{"compound": "LiGdO2", "space_group": "Pnma, no. 62", "method": "PBE+U", "largest local magnetic moment (spin contribution) [Bohr magnetons]": 6.840}
{"compound": "Eu2YGe3Si2", "space_group": "Fdd2", "method": "PBE+U", "largest local magnetic moment (spin contribution) [Bohr magnetons]": 6.710}
{"compound": "manganous oxide", "space_group": "I-4m2, no. 119", "method": "r²SCAN", "largest local magnetic moment (spin contribution) [Bohr magnetons]": 4.173, "measured": "MnO (rock-salt, Fm-3m): ordered moment 4.7 μB (for Mn)"}
{"compound": "CsNiVF6", "space_group": "Imma, no. 74", "method": "PBE+U", "largest local magnetic moment (spin contribution) [Bohr magnetons]": 1.890}
{"compound": "CaLa2Co2", "space_group": "C2/c, no. 15", "method": "GGA-PBE", "largest local magnetic moment (spin contribution) [Bohr magnetons]": 0.000}
{"compound": "Cs2MnFeS4", "space_group": "Imm2, no. 44", "method": "GGA-PBE", "remark": "not the ground state", "largest local magnetic moment (spin contribution) [Bohr magnetons]": 2.266}
{"compound": "Sr3RuMn2O9", "space_group": "P63/mmc, no. 194", "method": "r²SCAN", "largest local magnetic moment (spin contribution) [Bohr magnetons]": 3.140}
{"compound": "Gd2Ru2In3", "space_group": "Pnma", "method": "PBE+U", "largest local magnetic moment (spin contribution) [Bohr magnetons]": 6.950}
{"compound": "Sr3ZrTiRuO9", "space_group": "P3m1, no. 156", "method": "LDA+U", "largest local magnetic moment (spin contribution) [Bohr magnetons]": 1.347}
{"compound": "KCoSi3O8", "space_group": "P-1, no. 2", "method": "r²SCAN", "largest local magnetic moment (spin contribution) [Bohr magnetons]": 3.040}
{"compound": "BaSrRuO4", "space_group": "I4mm", "method": "GGA-PBEsol", "remark": "doubtful", "largest local magnetic moment (spin contribution) [Bohr magnetons]": 0.339}
{"compound": "FeC2N2S2", "space_group": "P-1, no. 2", "system": "under biaxial strain of -0.8% in the (001) plane", "method": "optB88-vdW", "largest local magnetic moment (spin contribution) [Bohr magnetons]": 1.799, "measured": "unstrained FeC2N2S2 (C2/m): ordered moment 4.95 μB (for Fe, 10 K, neutron powder diffraction)"}